Computed values

formula & symmetry & system & theory & remark & result & observed \\
\hline
Ga2 Si1 Te1 & I$\bar{4}$2d & - & r2SCAN & - & lattice parameter a 5.908 Å; lattice constant c 11.83 Å; density 4.749 g/cm3; average nearest-neighbor distance 2.485 Å; minimum first-shell distance around Ga 2.400 Å; longest Ga–neighbour distance in the first coordination sphere 2.400 Å & - \\
awaruite (Ni$_{3}$Fe) & - & - & r2SCAN & - & lattice parameter a 3.514 Å; density 8.876 g/cm3; average nearest-neighbor distance 2.485 Å; average bond length from Ni to its 12 closest atoms 2.485 Å & a = 3.54 Å (L1_2) \\
Be1 Se1 & P$\bar{3}$m1 & - & r²SCAN+D3(BJ) & - & lattice parameter a 3.638 Å; lattice constant c 6.375 Å; density 3.999 g/cm3; average nearest-neighbor distance 2.221 Å & Be1 Se1 (sphalerite, F-43m): density = 4.315 g/cm³ \\
Ba1 O5 Sr4 & I4/mmm & - & r2SCAN & - & lattice parameter a 3.713 Å; lattice constant c 26.23 Å; density 5.216 g/cm3; average nearest-neighbor distance 2.551 Å & - \\
LaRhAs & I41md & -0.75% biaxial strain in the (001) plane & r2SCAN & - & lattice parameter a 4.176 Å; lattice constant c 15.07 Å; density 8.008 g/cm3; average nearest-neighbor distance 2.704 Å; minimum first-shell distance around Rh 2.456 Å; longest Rh–neighbour distance in the first coordination sphere 2.473 Å & unstrained LaRhAs (I41md): a = 4.187, c = 14.95 Å (diffraction) \\
O1 Sc6 Sn2 & Fm$\bar{3}$m & - & r2SCAN & - & lattice parameter a 8.948 Å; density 4.851 g/cm3; average nearest-neighbor distance 2.430 Å & - \\
B4PAsSb2 & R3m & +0.5% uniaxial strain along [11-20] & HSE06 & - & lattice parameter a 3.501 Å; lattice constant c 34.36 Å; density 5.347 g/cm3; average nearest-neighbor distance 2.072 Å; minimum first-shell distance around Sb 2.183 Å; longest Sb–neighbour distance in the first coordination sphere 2.278 Å & - \\
TiO$_{2}$-II & - & - & r2SCAN & - & lattice parameter a 4.546 Å; b-axis lattice constant 5.513 Å; lattice constant c 4.894 Å; density 4.325 g/cm3; average nearest-neighbor distance 1.869 Å & a = 4.531, b = 5.501, c = 4.906 Å (powder, on the paper's own axes), density = 4.39 g/cm³ (srilankite) \\
Ge4 Si1 Sn3 & Pmm2 & - & r2SCAN & - & lattice parameter a 4.206 Å; b-axis lattice constant 4.240 Å; lattice constant c 12.04 Å; density 5.217 g/cm3; average nearest-neighbor distance 2.557 Å; minimum first-shell distance around Si 2.481 Å & - \\
Nb3 O10 V1 & Pm & - & rVV10 & - & lattice parameter a 6.632 Å; b-axis lattice constant 3.777 Å; lattice constant c 7.123 Å; density 4.558 g/cm3; average nearest-neighbor distance 1.816 Å; β (conventional cell) 90.98 ° & - \\
D022 Pd$_{3}$In & - & uniaxially strained by +1.5% along [110] & r2SCAN & - & lattice parameter a 4.156 Å; lattice constant c 7.432 Å; density 11.23 g/cm3; average nearest-neighbor distance 2.787 Å; minimum first-shell distance around In 2.787 Å; longest In–neighbour distance in the first coordination sphere 2.960 Å & unstrained Pd3In (I4/mmm): a = 4.1, c = 7.476 Å \\
Cd1 Mg3 S1 Se1 Te2 & Cm & 2 GPa & r2SCAN & - & lattice parameter a 8.639 Å; b-axis lattice constant 8.635 Å; lattice constant c 7.418 Å; density 4.070 g/cm3; average nearest-neighbor distance 2.549 Å; minimum first-shell distance around Mg 2.445 Å & - \\
YCoNiB2 & I-4m2 & - & r2SCAN & - & lattice parameter a 3.482 Å; lattice constant c 9.660 Å; density 6.468 g/cm3; average nearest-neighbor distance 2.178 Å & - \\
Ga2 In1 P3 & P3m1 & biaxial ε$_{∥}$ = +1.6%, (0001) plane & r2SCAN & - & lattice parameter a 4.021 Å; lattice constant c 9.667 Å; density 4.258 g/cm3; average nearest-neighbor distance 2.395 Å; minimum first-shell distance around Ga 2.353 Å; longest Ga–neighbour distance in the first coordination sphere 2.434 Å & - \\
beta-Y$_{2}$NCl$_{3}$ & - & - & r2SCAN & - & lattice parameter a 15.83 Å; b-axis lattice constant 3.828 Å; lattice constant c 10.55 Å; density 3.588 g/cm3; average nearest-neighbor distance 2.503 Å; β (conventional cell) 120.3 ° & - \\
Ga1 K1 Se2 & C2/c & biaxial ε$_{∥}$ = +1.6%, (001) plane & r2SCAN & - & lattice parameter a 8.575 Å; b-axis lattice constant 10.89 Å; lattice constant c 6.291 Å; density 3.558 g/cm3; average nearest-neighbor distance 2.648 Å; minimum first-shell distance around K 3.317 Å & - \\
K2 Li2 Se1 Te1 & P4mm & uniaxially strained by -2.4% along [110] & r2SCAN & - & lattice parameter a 4.612 Å; lattice constant c 7.576 Å; density 3.078 g/cm3; average nearest-neighbor distance 2.940 Å; minimum first-shell distance around Te 2.804 Å; longest Te–neighbour distance in the first coordination sphere 2.804 Å & - \\
Mg2 O3 Zn1 & I4/mmm & uniaxially strained by +0.8% along [001] & r2SCAN & - & lattice parameter a 2.982 Å; lattice constant c 12.76 Å; density 4.739 g/cm3; average nearest-neighbor distance 2.109 Å; minimum first-shell distance around O 2.109 Å; longest O–neighbour distance in the first coordination sphere 2.149 Å & - \\
Hf3 S1 Se9 Zr2 & P3m1 & - & r²SCAN+rVV10 & - & lattice parameter a 3.754 Å; lattice constant c 30.84 Å; density 6.446 g/cm3; average nearest-neighbor distance 2.661 Å & - \\
Li3LaSb2 & P-3m1 & - & HSE06 & - & lattice parameter a 4.617 Å; lattice constant c 7.440 Å; density 4.876 g/cm3; average nearest-neighbor distance 2.869 Å & - \\
O4 Sn1 Sr2 & P2$_{1}$/m & 4 GPa & r2SCAN & - & lattice parameter a 6.040 Å; b-axis lattice constant 5.921 Å; lattice constant c 6.888 Å; density 5.124 g/cm3; average nearest-neighbor distance 2.077 Å; average distance from the Sn site to its 4 nearest neighbors 1.948 Å & - \\
Cl5 Cs2 Mo1 O1 & I4mm & - & HSE06 & - & lattice parameter a 7.396 Å; lattice constant c 10.46 Å; density 3.220 g/cm3; average nearest-neighbor distance 2.540 Å & - \\
Au1 Ba2 O6 Sc1 & Fm$\bar{3}$m & - & r2SCAN & - & lattice parameter a 8.188 Å; density 7.411 g/cm3; average nearest-neighbor distance 2.192 Å & - \\
KRbI2O6 & Pm & - & HSE06 & - & lattice parameter a 4.521 Å; b-axis lattice constant 6.369 Å; lattice constant c 6.504 Å; density 4.206 g/cm3; average nearest-neighbor distance 2.045 Å; β (conventional cell) 90.81 ° & - \\
As1 Cl1 Sr2 & R$\bar{3}$m & - & r2SCAN & - & lattice parameter a 4.513 Å; lattice constant c 21.29 Å; density 3.789 g/cm3; average nearest-neighbor distance 3.104 Å; minimum first-shell distance around Sr 3.051 Å; longest Sr–neighbour distance in the first coordination sphere 3.261 Å & - \\
zinc-blende CdSe & F-43m & - & HSE06 & - & lattice parameter a 6.144 Å; density 5.481 g/cm3; average nearest-neighbor distance 2.660 Å; average bond length from Cd to its 4 closest atoms 2.661 Å & a = 6.05 Å (sphalerite, 298 K), density = 5.67 g/cm³ (zincblende) \\
10H-ZnS & P63mc & - & r2SCAN & - & lattice parameter a 3.810 Å; lattice constant c 31.14 Å; density 4.134 g/cm3; average nearest-neighbor distance 2.333 Å; minimum first-shell distance around S 2.333 Å; longest S–neighbour distance in the first coordination sphere 2.338 Å & a = 3.824, c = 31.2 Å (wurtzite 10H); ZnS (hexagonal, P63mc): density = 4.089 g/cm³ (single crystal, 298 K) \\
C4 F12 P2 & P$\bar{1}$ & 1.5 GPa & r²SCAN+D3(BJ) & doubtful & lattice parameter a 4.849 Å; b-axis lattice constant 6.480 Å; lattice constant c 7.774 Å; volumetric change -9.721 % & C4 F12 P2 (P-1): a = 5.297, b = 6.816, c = 8.028 Å (173 K, X-ray structure determination, on the paper's own axes) \\
Cd1 Hg1 Se4 Zn2 & Cm & - & HSE06 & - & lattice parameter a 15.48 Å; b-axis lattice constant 4.178 Å; lattice constant c 7.276 Å; density 6.047 g/cm3; average nearest-neighbor distance 2.522 Å; β (conventional cell) 117.6 ° & - \\
B4 MgSe & - & biaxial ε$_{∥}$ = +3.6%, (11$\bar{2}$0) plane & r2SCAN & - & lattice parameter a 4.299 Å; lattice constant c 7.050 Å; density 3.147 g/cm3; average nearest-neighbor distance 2.593 Å; minimum first-shell distance around Se 2.593 Å; longest Se–neighbour distance in the first coordination sphere 2.628 Å & unstrained MgSe (hexagonal, P63mc): a = 4.145, c = 6.723 Å; unstrained MgSe (rock salt, Fm-3m): density = 4.2 g/cm³ \\
Ag2 Ga1 In1 S1 Se3 & P1 & - & r2SCAN & - & lattice parameter a 5.963 Å; b-axis lattice constant 6.061 Å; lattice constant c 7.045 Å; density 5.449 g/cm3; average nearest-neighbor distance 2.427 Å & - \\
HfSnO4 & Cmmm & at 7.5 GPa & r2SCAN & - & lattice parameter a 6.682 Å; b-axis lattice constant 6.735 Å; lattice constant c 3.176 Å; density 8.392 g/cm3; average nearest-neighbor distance 2.045 Å; minimum first-shell distance around O 2.035 Å & - \\